Simulation summary

LAK predicts that HfB2O5 in P21/c has a computed band-gap energy of 5.03 eV.
LAK gives Th<sub>3</sub>Si<sub>2</sub> in P4/mbm, no. 127 a length of lattice vector a of 7.928 Å and a cell length c of 4.249 Å. Experiment gives it a = 7.835, c = 4.154 Å (diffraction).
vdW-DF2 gives α-niobium(IV) oxide in I4<sub>1</sub>/a, no. 88 a bulk modulus K of 197 GPa. Experimentally, it has a bulk modulus of 230 GPa (distorted rutile (alpha), powder, equation of state from x-ray diffraction).
BEEF-vdW, with its ensemble's spread gives A15 Mo<sub>3</sub>Ga a heat of formation of -0.14 eV per atom. As measured, it has a formation enthalpy of -66.4 kJ/mol (powder, high-temperature direct synthesis calorimetry).
r²SCAN+rVV10 gives rutile cobalt difluoride a bulk modulus K of 123 GPa. Experimentally, CoF2 (P42/mnm) has a bulk modulus of 102 GPa.
r²SCAN+rVV10 with independent particles and HSE06's gap gives stibnite Sb2S3 in Pnma (on the r2SCAN+rVV10 structure) (remark: at long wavelengths) a n of 3.37 and a Δn of 0.553. In experiments on it, the refractive index is 4.46 (stibnite, at 589.3 nm, 293 K) and the size of the birefringence is 0.75 (stibnite, single crystal, at 589 nm, difference of two measured principal indices).
revPBE+D3 predicts that cubic Laves phase ScIr<sub>2</sub> has a heat of formation of -0.71 eV per atom. Measurements on it find a formation enthalpy of -199 kJ/mol (by direct synthesis calorimetry).
r²SCAN+D3, Reuss's bound, as under hydrostatic pressure predicts that rhenium tetraboride in P6<sub>3</sub>/mmc, no. 194 has a bulk modulus K of 318 GPa.
vdW-DF2 gives GdRh<sub>2</sub>Si<sub>2</sub> in I4/mmm, no. 139 a spin moment at the Gd site of 6.98 Bohr magnetons.
G0W0@r²SCAN predicts that Cs<sub>2</sub>SnP<sub>2</sub>Se<sub>6</sub> in P2<sub>1</sub>/c, no. 14 (geometry optimized at the r²SCAN+rVV10 level) has a computed direct gap E<sub>g</sub>^dir of 3.29 eV. Experimentally, Cs2SnP2Se6 (P21/c) has a band gap of 2.06 eV (monoclinic).
HSE06, corrected for spin-orbit coupling predicts that Ag8SnSe6 in Pmn21 (remark: it relaxed far from the starting structure) has a heat of formation of -0.25 eV per atom. As measured, Ag8SnSe6 (Pmn21) has a formation enthalpy of -320 kJ/mol, or -0.221 eV per atom (from the EMF of concentration cells).
BEEF-vdW predicts that linnaeite (cobalt(II,III) sulfide) has an average volume per atom of 15.1 Å3/atom. In experiments on it, the volume is 14.84 Å³/atom (diffraction).
vdW-DF3-opt2 gives orthoferrite samarium ferrite in Pnma, no. 62 an average volume per atom of 11.6 Å3/atom. In experiments on it, the volume is 11.64 Å³/atom (296 K, diffraction).
DFT-HSE06 gives diamond cubic elemental silicon in Fd-3m, no. 227 a bulk modulus K of 98 GPa. In experiments on Si (Fd-3m), the bulk modulus is 99 GPa (experimental reference value).
QSGW gives Mg2Si in Fm-3m (on the r2SCAN structure) a computed direct gap E<sub>g</sub>^dir of 2.65 eV. Experiment gives it a smallest direct gap of 2.17 eV (roughly, at 77 K, by reflectivity).
DFT-r2SCAN predicts that hexagonal La2O2S in P-3m1 has a length of lattice vector a of 4.059 Å and a cell length c of 6.963 Å. In the lab, it shows a = 4.045 Å (hexagonal).